DFT results

With MS1, we obtain for Ga<sub>2</sub>Pd<sub>2</sub>ScY (P-3m1, #164) (remark: doubtful: it includes the strain energy of another functional's geometry) a formation enthalpy of -0.97 eV/atom.

Calculations on the (100) facet of Co<sub>2</sub>NiTa (I-4m2, #119) (slab thickness = 7.2 Å) with hybrid DFT (HSE06) yield a calculated band-gap energy of 0.00 eV.

Calculations on a neutral vacant C site (Va<sub>C</sub>) (site 2 of 3) in Al<sub>2</sub>C<sub>3</sub>Ti<sub>4</sub>V (R3m, #160) (40-atom cell, μ<sub>i</sub> = μ<sub>i</sub>(pure element)) with vdW-DF2 (remark: doubtful: it includes the strain energy of another functional's geometry) yield a formation enthalpy of 2.18 eV.

Calculations on the (10-10) facet of pentacopper silicide (P-62m, #189) (slab thickness = 11.4 Å) with DFT-LDA yield a work function φ of 4.89 eV.

With hybrid DFT (HSE06), we obtain for Au replacing In (AuIn) in chalcopyrite copper indium ditelluride (sublattice concentration 1/8) a calculated widest band gap in the vicinity of the Fermi level of 0.785 eV and a calculated energy gap between occupied and unoccupied states of 0.000 eV. In experiments on undoped CuInTe2 (I-42d), the band gap is 0.95 eV.

With hybrid DFT (HSE06), we obtain for a neutral Li interstitial in CsClF6 (R-3) (24-atom cell, from the pure elements) a formation enthalpy of -4.73 eV.

With DFT (PBEsol), we obtain for a neutral Sc-on-Pd antisite (next to 3 Al, 6 Pd and 5 Sc) in Sc2Pd3Al (P-3m1) (48-atom cell) a near-Fermi-level density of states (DOS, window half-width ≈ 0.4 eV) of 0.625 states/eV per atom.

Calculations on a neutral Ta-on-Ir antisite (TaIr) (site 1 of 2) in Ir<sub>6</sub>TaW (P4/mmm, #123) (32-atom simulation cell) with DFT (r2SCAN) yield a near-Fermi-level density of states (DOS, window half-width ≈ 0.4 eV) of 0.430 states/eV per atom.